Cu1 F3 Tl1 (space group #140)
functional: LDA
average DOS within approximately ±0.2 eV of the Fermi level: 0.250 states/eV per atom

Ba2 O6 Sn1 Zr1 (space group #139), substitutional H impurity at the O site, on 1 of 18 sublattice sites
functional: SevenNet-0 (machine-learned potential)
substitution energy E_sub: 4.17 eV

β-cobalt metal (1 1 1) surface, film 10.0 angstroms in thickness
functional: LDA
average DOS within approximately ±0.2 eV of the Fermi level: 1.143 states/eV per atom
near-E_F spin polarization: -69.59 %
largest atomic spin magnetic moment: 1.710 μB
magnetocrystalline anisotropy energy (positive for an easy axis): 0.051 meV per atom
MCA energy per film area (positive: easy axis, negative: easy plane): 0.797 mJ/m²
orbital moment of the most magnetic element: 0.054 μB

Cu4 Hf1 Zn1 (space group #216), neutral antisite Hf on the Cu sublattice, 24-atom host supercell
functional: HSE06
average DOS within approximately ±0.4 eV of the Fermi level: 0.358 states/eV per atom

C1 Hf2 Ni1 (space group #63)
functional: PBEsol
formation enthalpy: -0.72 eV atom⁻¹

MnTe2 (space group P-3m1)
functional: PBEsol+DMFT
largest persistent d-electron local moment in the paramagnet: 3.293 μB
max. instantaneous d moment: 3.493 μB

Hf1 Mn2 Nb1 (space group #123), substitutional W impurity at the Nb site, on 1 of 8 sublattice sites
functional: r²SCAN+rVV10
average DOS within approximately ±0.4 eV of the Fermi level: 0.667 states/eV per atom
near-E_F spin polarization: -45.73 %
total spin magnetic moment of the cell: 3.631 μB
largest atomic spin magnetic moment: 0.521 μB

CsFeCl4 (caesium tetrachloroferrate(III)) (space group #62)
functional: r²SCAN+rVV10
calculated largest gap near E_F: 2.134 eV
calculated gap between the highest occupied and lowest unoccupied levels: 2.134 eV

scheelite-type scandium orthovanadate, substitutional Li impurity at the vanadium site, on 1 of 10 sublattice sites
functional: HSE06
calculated largest gap near E_F: 2.832 eV
calculated gap between the highest occupied and lowest unoccupied levels: 2.832 eV
total spin magnetic moment of the cell: 4 μB
largest atomic spin magnetic moment: 0.788 μB
experiment: undoped ScVO4 (I41/amd): optical gap = 3.49 eV (77 K, lowest band of the luminescence excitation spectrum)

MoBr4 (molybdenum(IV) bromide) (space group #12), substitutional Cl impurity at the Br site (site 1 of 3), on 1 of 24 sublattice sites
functional: HSE06
calculated largest gap near E_F: 0.640 eV
calculated gap between the highest occupied and lowest unoccupied levels: 0.640 eV
total spin magnetic moment of the cell: 6 μB
largest atomic spin magnetic moment: 1.117 μB

Ca1 Ga3 Ir1 (space group #107), neutral Ga vacancy defect (5-fold site), 25-atom host supercell, chemical potentials taken from the elemental phases
functional: PBEsol
defect formation energy: 1.60 eV

Ni5 V1 (1 0 0) surface (space group #65), film 7.0 angstroms in thickness
functional: OFR2
remark: doubtful: it includes the strain energy of another functional's geometry
surface energy: 2.74 J/m^2

Be1 Te2 Zn1 (1 1 0) surface (space group #122), film 6.2 angstroms in thickness
functional: PBEsol
E_vac − E_CBM: 4.04 eV

Ag1 Hf5 Sn3 (space group #193), neutral Sn vacancy defect, 36-atom host supercell, chemical potentials taken from the elemental phases
functional: r2SCAN
defect formation energy: 2.08 eV

Ir1 S4 Sn1 (space group #12)
functional: r²SCAN+D3(BJ)
average layer spacing d_avg: 5.395 Å

Cu2 Y3 (1 0 0) surface (space group #65), film 4.4 angstroms in thickness
functional: LDA
average DOS within approximately ±0.2 eV of the Fermi level: 1.449 states/eV per atom

Ag3 La3 Zn8 (space group #12), neutral antisite Zn on the La sublattice (site 1 of 2), 28-atom host supercell
functional: r2SCAN
average DOS within approximately ±0.4 eV of the Fermi level: 0.474 states/eV per atom

Zr2BTe (space group P63/mmc), (11-20) surface, 3.6 Å film
functional: HSE06
remark: doubtful: it includes the strain energy of another functional's geometry
surface energy: 1.50 J/m^2

SnO2 (tin(IV) oxide), substitutional Sb impurity at the Sn site in a sheet, on 1 of 12 sublattice sites
functional: r2SCAN
remark: doubtful: two programs disagree under PBEsol
substitution energy E_sub: 1.87 eV

In3GaAlSb5 (space group Imm2)
functional: LDA
remark: doubtful: it includes the strain energy of another functional's geometry
formation enthalpy: -0.09 eV atom⁻¹

Br2 Sr2 Te1 (11-20) surface (space group #164), film 7.1 angstroms in thickness
functional: HSE12
E_vac − E_CBM: 1.88 eV

Br1 Cl1 Co2 Te2 (space group #25)
functional: LDA
largest atomic spin magnetic moment: 0.001 μB

C1 Cr2 La1 Si2 (space group #123), neutral La vacancy defect, 24-atom host supercell, chemical potentials taken from the elemental phases
functional: HSE06
remark: doubtful: it includes the strain energy of another functional's geometry
defect formation energy: 0.36 eV

Al2 C2 Hf1 Zr3 (space group #156), neutral Al vacancy defect (next to 6 Al and 6 Zr), 32-atom host supercell
functional: LDA
average DOS within approximately ±0.4 eV of the Fermi level: 0.464 states/eV per atom